When monoclinic C6H6BrN5 (space group P2_1, no. 4) is calculated with r²SCAN+rVV10, the effective hole mass parallel to b is 4.8 m₀ and the effective mass of holes at 2° to the a-axis is 12 m₀. When tugtupite (Na4BeAlSi4O12Cl) is calculated with r²SCAN shifted to the HSE06 gap, the real part of the refractive index at 589 nm with the electric field perpendicular to c is 1.50 and the refractive index at 589 nm for light polarized along c is 1.51. As measured, it has a refractive index of 1.496 (tugtupite, at 589 nm, in the basal plane) and a refractive index of 1.502 (tugtupite, at 589 nm, along c). When orthorhombic La4 Pd1 Te3 (space group Cmmm, no. 65) is calculated with r²SCAN+rVV10, the Im ε_inter at ħω = 3 eV is 5.8 and the Im ε_inter at ħω = 5 eV is 8.9. We ran DFT-r2SCAN on rhombohedral Ni2 Sb1 Sn1 Ti2 (space group R3m, no. 160) and found that its real part of the dielectric function at 633 nm is 20 and its absorptive part ε_2 of the complex permittivity for 633 nm light is 20. We ran DFT-r2SCAN on rhombohedral Cu3 La1 (space group R-3m, no. 166) and found that its K_0 is 83 GPa. We ran DFT-r2SCAN on the 121Sb Mössbauer spectrum of Cr2Pt9Sb (space group P4/mmm) and found that its Sb IS vs. InSb is 0.68 mm/s, its Mössbauer quadrupole coupling of antimony is -1.44 mm/s, its zz component of the Sb electric-field-gradient tensor in its principal axis system is 3.29 ×10²¹ V/m² and its EFG asymmetry (Sb) is 0.00. We ran r²SCAN+rVV10 on triclinic C11H9Cl2N3O (space group P-1, no. 2) and found that its E_hull is 337 meV per atom, its cohesion energy is 4.93 eV atom⁻¹ and its density ρ is 1.70 g/cm³. When cubic Cu3 Li1 Se4 Ti1 (space group P-43m, no. 215) is calculated with DFT-HSE06, the calculated E_g is 2.21 eV. Measurements on it find a band gap of 1.86 eV (powder, diffuse reflectance).